## (100)-oriented Fe4Co5Ge surface [C2/m, no. 12]
DFT (r2SCAN) results
surface energy σ: 2.3 J/m2

## DyZrSb [I4/mmm, no. 139]
DFT (r2SCAN) results
remark: 4f moments left out; the magnetic order is undecided
total magnetic moment per atom: 0.1 μB per atom

## (001)-oriented Sn3Si surface [P-4m2, no. 115]
r²SCAN+rVV10 results
surface energy σ: 0.9 J/m2

## SrPdTl2 [Cmcm, no. 63]
DFT (r2SCAN) results
E_f: -0.5 eV/atom

## Co5Si [Pmmn], (001) surface
DFT (r2SCAN) results
E_vac − E_F: 4.5 eV

## CaMg4Zn2 [Cmmm, no. 65]
DFT (r2SCAN) results
ρ: 2.84 g cm⁻³
E_compound − E_competing phases: 15 meV per atom
cohesion energy: 1.82 eV/atom
density of states at the Fermi level: 0.44 per eV per atom

## (11-24)-oriented B82-Zr2Al surface
r²SCAN+rVV10 results
E_vac − E_F: 3.8 eV

## MnRuAs4 [P2_12_12, no. 18], elements: metals
DFT (r2SCAN) results
lowest energy change on exchanging the positions of two dissimilar atoms: -0.06 eV

## Sc2PdGa8 [P4/mmm], (101) surface
DFT (r2SCAN) results
E_vac − E_F: 4.1 eV

## Y15NiGe16O56 [Cm, no. 8]
DFT (r2SCAN) results
ρ: 5.91 g cm⁻³

## (110)-oriented chalcopyrite GaAlAs2 surface [I-42d, no. 122]
DFT (r2SCAN) results
ionization potential: 5.4 eV

## LaAgSi2 [Cmcm, no. 63]
DFT-PBEsol results
K_0: 100 GPa

## In16As15N [I-43m, no. 217]
r²SCAN+rVV10 results
mean atomic volume: 27 Å3/atom

## Zr15WO32 [P1, no. 1]
DFT (r2SCAN) results
remark: the magnetic order is undecided
highest magnetic moment on any atom: 0.90 μB
μ_0M: 0.04 T
energy of the lowest non-ferromagnetic order relative to the ferromagnetic state: 0.0 meV per magnetic atom

## AgCuZnSnTe4 [I-4, no. 82], neutral vacant copper site (Va_Cu)
r²SCAN+rVV10 results
M_tot(with vacancy) − M_tot(pristine): 0.00 μB

## β-ZrNI
evGW0 from r²SCAN results
minimum direct band gap (evGW0): 2.97 eV

## GeSi7O16 [Immm, no. 71]
DFT (r2SCAN) results
ρ: 4.56 g cm⁻³
E_compound − E_competing phases: 136 meV per atom
cohesion energy: 6.15 eV/atom

## LiMgAlF6 [P321, no. 150], gap: HSE06, wavelength: 589, thickness: 500
DFT (r2SCAN) results
calculated Kane energy parameter of the lowest vertical band-to-band transition: 1.91 eV

## CaV3O6 [P2_1/c, no. 14]
r²SCAN+U results
ρ: 4.45 g cm⁻³
E_compound − E_competing phases: 2 meV per atom

## La16FeO16Se3S8 [Cm, no. 8]
DFT (r2SCAN) results
mean atomic volume: 21 Å3/atom

## Gd3Zn11 [Immm], (012) surface
DFT (r2SCAN) results
E_vac − E_F: 3.8 eV

## AgCuVO4 [Pnma, no. 62]
r²SCAN+U results
K_0: 96 GPa

## K2NaGaAs2 [Ibam]
r²SCAN+rVV10 results
mean atomic volume: 27 Å3/atom
measured: volume 27.31 Å³/atom (diffraction)

## CoNi [R-3m, no. 166]
DFT (r2SCAN) results
equilibrium crystal shape (ECS) elongation: 1
degree of flatness of the equilibrium particle shape: 1
average surface energy of the equilibrium crystal shape: 2.36 J/m2
formation energy of a 5 nm nanoparticle: 0.215 eV/atom
equilibrium morphology sphericity: 0.94

## Hf3SiC [Cmcm]
DFT (r2SCAN) results
K_0: 172 GPa

## (010)-oriented Ba3ZnO4 surface [Pnma, no. 62]
r²SCAN+rVV10 results
remark: from the mean of two faces 0.9 eV apart; about 0.4 eV less on a face of like energy
semilocal ionization energy: 3.22 eV
electron affinity (semilocal DFT): -0.24 eV

## (011)-oriented MnCo5Ga6 surface [Immm, no. 71]
DFT (r2SCAN) results
surface energy σ: 1.6 J/m2

## Ca2V2O7 [P-1, no. 2]
hybrid DFT (HSE06) results
E_f: -2.9 eV/atom
measured: formation enthalpy -3088.6 kJ/mol (298 K)

## Ti3InC [Cmcm], no spin
DFT (r2SCAN) results
E_f: -0.6 eV/atom

## ZrFe4Al [F-43m, no. 216]
DFT (r2SCAN) results
E_f: -0.2 eV/atom

## bixbyite In2O3 [Ia-3], Ge on In's site
a hydrogen-like model (on r²SCAN's band mass) results
remark: a hydrogen-like estimate
min(E_T − E_V, E_C − E_T) for the deepest defect level in HSE06: 0.03 eV
HSE06 germanium donor ionization energy: 0.03 eV

## MgAg [Pm-3m, no. 221]
DFT (LDA) results
K_0: 83 GPa
measured: bulk modulus 64.8 GPa (beta', single crystal, 350 K, from single-crystal elastic constants)